| crystal | space group | case | experimental value | theory | remark | result |
|---|---|---|---|---|---|---|
| SnAg4Sb | P4mm, #99 | - | - | HSE06 | - | lowest optical phonon at the zone centre (negative if imaginary) 45.31 cm⁻¹ |
| ZrS2 | Fd-3m, #227 | - | ZrS2 (phase not stated): band gap 1.7 eV (bulk) | evGW0@PBEsol | - | calculated band gap 1.50 eV |
| rock-salt TaC | Fm-3m, #225 | - | volume 11.04 Å³/atom (diffraction) | PBEsol | - | volume 11.0 Å³ per atom |
| Ti3ZrS8 | P2/m, #10 | - | - | HSE06+D3 | - | energy relative to the R-3m order 2.768 meV/atom |
| vacancy-ordered double perovskite Rb2SeBr6 | Fm-3m | +2.4% uniaxial strain along [111], other dimensions held | - | SevenNet-l3i5 (machine-learned potential) | - | energy relative to the unstrained cell 0.960 meV/atom; uniaxial stress, positive in tension 0.334 GPa |
| Hf2MnCo3 | R-3m | - | - | r2SCAN | doubtful | lowest optical phonon at the zone centre (negative if imaginary) 120.7 cm⁻¹ |
| WCeO4 | C2/c, #15 | - | - | HSE06 | doubtful: it includes the strain energy of another functional's geometry | energy of formation -2.81 eV per atom |
| Ni2LiIO6 | R3, #146 | - | - | PET-OMat-S (machine-learned potential) | - | bulk modulus 100 GPa |
| SrTlO6Cl | P312 | - | - | PBEsol | doubtful: two programs disagree under PBEsol | energy of formation -0.58 eV per atom |
| Hg6Mg2Sr | Immm, #71 | - | - | HSE03 | - | density of states within about 0.2 eV of the Fermi level 0.320 states/eV per atom |
| CSe2 | Cmce | - | - | HISS | - | calculated band gap 3.43 eV |
| In2ZnGeN4 | I-42m, #121 | - | - | PBEsol | - | volume 13.3 Å³ per atom |
| InPd8 | I4/mmm, #139 | - | - | LDA | - | density of states within about 0.2 eV of the Fermi level 1.184 states/eV per atom |
| CuMnSc2C | P4/mmm, #123 | - | - | r2SCAN | not the ground state; doubtful | volume 15.7 Å³ per atom |
| Au2C2N2SeS | Pm, #6 | - | - | PBEsol | - | density 4.921 g/cm³; mean distance to the nearest neighbour 1.520 Å; lattice constant a 6.410 Å; lattice constant b 4.099 Å; lattice constant c 7.735 Å; β of the conventional cell 112.4 ° |
| Sc2Rb2As2S | I4/mmm, #139 | - | - | HSE06 | - | calculated band gap 0.00 eV |
| CrIBr2 | C2, #5 | in the ferromagnetic phase | - | r2SCAN+rVV10 | - | volume 29.7 Å³ per atom |
| Mo2TiS3Se3 | Cm, #8 | - | - | r2SCAN+D3(BJ) | - | density 5.412 g/cm³; mean distance to the nearest neighbour 2.448 Å; lattice constant a 12.70 Å; lattice constant b 3.280 Å; lattice constant c 9.844 Å; β of the conventional cell 121.0 ° |
| SnCd7Se4Te4 | Pm | - | - | rev-vdW-DF2 | - | energy of formation -0.39 eV per atom |
| Bi | I4/mmm, #139 | - | - | optB88-vdW | doubtful | density of states within about 0.2 eV of the Fermi level 0.694 states/eV per atom; mean Fermi velocity 12.79 10⁵ m/s |
| C6H8B2O4 | P-1, #2 | +2.4% biaxial strain parallel to (010) | - | r2SCAN+D3(BJ) | doubtful | hole mass (harmonic mean over directions) 1.566 m_e |
| Al3Sc2SiGe | P-1, #2 | P-1 ordered phase, 100% dissimilar pairs | - | LDA | doubtful: it includes the strain energy of another functional's geometry | energy of formation -0.56 eV per atom |
| CdO | Fm-3m | - | optical gap 2.5 eV | r2SCAN-L | - | calculated band gap 0.00 eV |
| SrIr2In9 | P6/mmm | -2.4% biaxial strain in the (11-20) plane | - | LDA | - | calculated band gap 0.00 eV |